Computed values

PBEsol run on rock-salt RbBr (Fm-3m), -3% uniaxial strain along [001] finished: average volume per atom = 39.5 Å³/atom; vs observed: unstrained RbBr (Fm-3m): volume 40.65 Å³/atom (diffraction)
PBE run on WCrGa8 (C2/m) finished: average volume per atom = 15.9 Å³/atom
PBE run on AlCu2GaO4 (No. 164), (10-10) biaxial strain, ε = -2.4% finished: average volume per atom = 10.5 Å³/atom
PBE+D3 run on Li4PbSe2I2 (P4/mmm) finished: average volume per atom = 27.4 Å³/atom
LDA run on 1T-platinum diselenide finished: average volume per atom = 19.3 Å³/atom; vs observed: volume 20.18 Å³/atom (diffraction)
PBEsol run on H2HgKS2 (No. 115), under 8 GPa finished: average volume per atom = 15.5 Å³/atom
CHGNet 0.3.0 (machine-learned potential) run on ω-Zr (P6/mmm) finished: average volume per atom = 23.2 Å³/atom; vs observed: Zr (Im-3m): volume 23.72 Å³/atom (diffraction)
PBEsol run on Hf2N8Ti3Zr3 (No. 10), (001) biaxial strain, ε = -4.5% finished: average volume per atom = 10.0 Å³/atom
PBE+SOC run on CdHgSeTe (P3m1), -2% biaxial strain in the (0001) plane finished: average volume per atom = 32.4 Å³/atom
PBE run on CdMgO4Pb2 (No. 6) finished: average volume per atom = 19.7 Å³/atom
PBEsol run on Si2CO6 (C2), at 5 GPa finished: average volume per atom = 9.8 Å³/atom
vdW-DF-cx run on SnO2 (I4/m), +1.6% uniaxial strain along [001] finished: average volume per atom = 15.8 Å³/atom; vs observed: unstrained SnO2 (P42/mnm): volume 11.91 Å³/atom (diffraction)